DFT results

PBEsol0 run on Ga2Sc2YN5 (Imm2), on the lattice of YSc2In2N5 finished: calculated minimum direct energy gap = 2.371 eV
r²SCAN run on TiSiC2 (P3m1), +1.5% uniaxial strain along [1-100] finished: calculated minimum direct energy gap = 1.574 eV
rVV10 run on ScGe2SbTe5 (P3m1) finished: calculated minimum direct energy gap = 0.462 eV
LDA run on anatase (titanium(IV) oxide) finished: calculated minimum direct energy gap = 2.366 eV [measured: smallest direct gap 3.5 eV (anatase)]
GW (G0W0 from PBE) run on SnGe3Se4 (Pm), +3.38% shear strain between [010] and [001] finished: calculated minimum direct energy gap = 1.117 eV
GW (G0W0 from PBE) run on B3 aluminum monophosphide, -1.6% uniaxial strain along [110] finished: calculated minimum direct energy gap = 4.075 eV [measured: unstrained AlP (F-43m): smallest direct gap 3.6 eV (298 K, at zone centre)]
HSE06+D3(BJ) run on gallium monoselenide, free-standing 2D crystal finished: calculated minimum direct energy gap = 2.782 eV
HSE06@PBE run on Bi2LuO4Cl (P4/mmm), -1.5% biaxial strain in the (001) plane finished: calculated minimum direct energy gap = 3.092 eV
GW (G0W0 from LDA) run on Zn3SeTe2 (P3m1) finished: calculated minimum direct energy gap = 1.214 eV
PBE0 run on AlSc4N5 (R-3m) finished: calculated minimum direct energy gap = 3.109 eV
r2SCAN+D3(BJ) run on AlGa3N4 (P-43m) finished: calculated minimum direct energy gap = 2.811 eV [measured: AlGa3N4 (alloy, P63mc): band gap 3.95 eV (film, 106 nm, 300 K, spectroscopic ellipsometry)]
PBEsol run on La2LuAlO6 (C2/m), -3.6% uniaxial strain along [010], other dimensions held finished: calculated minimum direct energy gap = 3.848 eV
LDA run on Pb2SSe (P4/nmm) finished: calculated minimum direct energy gap = 0.340 eV [measured: PbS0.5Se0.5 (alloy, Fm-3m): band gap 0.33 eV (300 K)]
PBE run on Zn2NaKF6 (Fm-3m), +3% uniaxial strain along [001] finished: calculated minimum direct energy gap = 3.312 eV
PBEsol run on Zn2SSe (P3m1), +3% biaxial strain in the (11-20) plane finished: calculated minimum direct energy gap = 1.008 eV
GW (G0W0 from PBE) run on KCsTe (F-43m) finished: calculated minimum direct energy gap = 3.714 eV
PBEsol run on ZnCdGeO4 (Pmc2_1) finished: calculated minimum direct energy gap = 0.959 eV
r²SCAN run on Sn4SSeTe2 (Pm), +1.6% biaxial strain in the (001) plane, other dimensions held finished: calculated minimum direct energy gap = 1.066 eV
PBE0@PBE run on In2BaTe4, free-standing 2D crystal, on the lattice of BaBi2Te4 finished: calculated minimum direct energy gap = 2.054 eV
GW (G0W0 from PBE) run on AlGa2ScN4 (P-42m), at 16 GPa finished: calculated minimum direct energy gap = 4.573 eV
HSE06@PBE run on Zn3S2Se (Cm), -1.6% uniaxial strain along [100] finished: calculated minimum direct energy gap = 2.866 eV
PBE+D3 run on beta-GaS (P63/mmc), -1.6% biaxial strain in the (0001) plane finished: calculated minimum direct energy gap = 2.022 eV [measured: unstrained GaS (P63/mmc): smallest direct gap 3.05 eV]
PBE0@PBE run on cubic strontium dichloride, on the lattice of BaCl2 finished: calculated minimum direct energy gap = 7.206 eV [measured: unstrained SrCl2 (Fm-3m): band gap 7.5 eV (Cl K and L2)]
HSE06@PBE run on Sn2Cd2S3Se (P1), on the lattice of Pb2Sn2S3Se finished: calculated minimum direct energy gap = 1.348 eV